Calculated properties

IrCoNiSi6 [P3m1], at 4.5 GPa by SCAN → electronic DOS in a window of about ±0.2 eV centered on the Fermi energy 0.218 states/eV per atom
Mo2SbS2 [P21/m], -2% uniaxial strain along [001] by DFT-PBE → electronic DOS in a window of about ±0.2 eV centered on the Fermi energy 0.337 states/eV per atom, energy difference ΔE with respect to the unstrained lattice 2.041 meV atom⁻¹, σ (uniaxial, tension positive) -1.640 GPa
Nb3Ti2N5 [I4/mmm] by PET-OMat-S (machine-learned potential) → bulk modulus K 281 GPa
alpha-PbO2-type SnO2 [Pbcn], +1% biaxial strain in the (010) plane by RPBE → calculated direct band gap 1.290 eV [measured: SnO2 (Pbcn): band gap = 3.74 eV (film, optical transmission)]
B3 aluminum phosphide, +2.25% biaxial strain in the (001) plane by RPBE → calculated bandgap 1.53 eV [measured: unstrained AlP (F-43m): band gap = 2.45 eV (300 K)]
CdSnSi2O7 [C2] by PBE+D3(BJ) → calculated direct band gap 2.999 eV
α-vanadium pentoxide by PBE+D3(BJ) → calculated direct band gap 2.022 eV [measured: smallest direct gap = 2.3 eV (powder, diffuse reflectance)]
SnWO5 [Pmn2_1] by DFT (LDA) → calculated direct band gap 1.011 eV
Fe3AlB [Pm-3m] by DFT (LDA) → electronic DOS in a window of about ±0.2 eV centered on the Fermi energy 1.063 states/eV per atom, spin polarization near the Fermi level -34.65 %, largest local magnetic moment (spin contribution) 1.195 μB
MgAl [P2/m] by DFT-PBE → electronic DOS in a window of about ±0.2 eV centered on the Fermi energy 0.451 states/eV per atom
CuSn3O4 [P4mm], +2% biaxial strain in the (001) plane by DFT (LDA) → electronic DOS in a window of about ±0.2 eV centered on the Fermi energy 0.242 states/eV per atom
GeO, sheet by DFT-r2SCAN → calculated bandgap 2.71 eV